Sn3C2Ge (space group No. 156) | PET-OMAD-S (machine-learned potential) | elastic constant C11 121.6 GPa | elastic constant C12 52.81 GPa | elastic constant C13 31.99 GPa | elastic constant C33 109.8 GPa | elastic constant C44 -16.05 GPa
Na2Te (space group P63/mmc) | SevenNet-0 (machine-learned potential) | elastic constant C11 25.44 GPa | elastic constant C12 25.69 GPa | elastic constant C13 9.94 GPa | elastic constant C33 27.64 GPa | elastic constant C44 9.55 GPa
Sr2AgO6I (space group Fm-3m), on the lattice of Ba2AgO6I | MACE-MPA-0 (machine-learned potential) | elastic constant C11 96.70 GPa | elastic constant C12 38.18 GPa | elastic constant C44 -8.29 GPa
CdAl2 (space group P-3m1) | PET-OMat-S (machine-learned potential) | elastic constant C11 93.32 GPa | elastic constant C12 64.72 GPa | elastic constant C13 53.33 GPa | elastic constant C33 72.58 GPa | elastic constant C44 5.20 GPa
rock-salt VN (space group No. 225) | SevenNet-0 (machine-learned potential) | elastic constant C11 423.8 GPa | elastic constant C12 190.8 GPa | elastic constant C44 -50.40 GPa [experimental value: VN (Fm-3m): C11 533 GPa (film, line-focus acoustic microscopy); VN (cubic, Fm-3m): C12 142 GPa (epitaxial single-crystal film on MgO(001), 2.6 um thick, SAW velocity directional variation), C44 138 GPa (epitaxial single-crystal film on MgO(001), 1.2 um thick, SAW velocity directional variation)]
cuprite-type Ag2O (space group Pn-3m) | DFT-PBEsol | elastic constant C11 89.30 GPa | elastic constant C12 90.23 GPa | elastic constant C44 -4.43 GPa
TaBGe2 (space group No. 160) | PET-OMat-S (machine-learned potential) | elastic constant C11 136.3 GPa | elastic constant C12 126.7 GPa | elastic constant C13 84.29 GPa | elastic constant C33 339.4 GPa | elastic constant C44 82.28 GPa
YAuOSe (space group No. 160) | MACE-MPA-0 (machine-learned potential) | elastic constant C11 84.00 GPa | elastic constant C12 89.34 GPa | elastic constant C13 47.86 GPa | elastic constant C33 69.63 GPa | elastic constant C44 7.17 GPa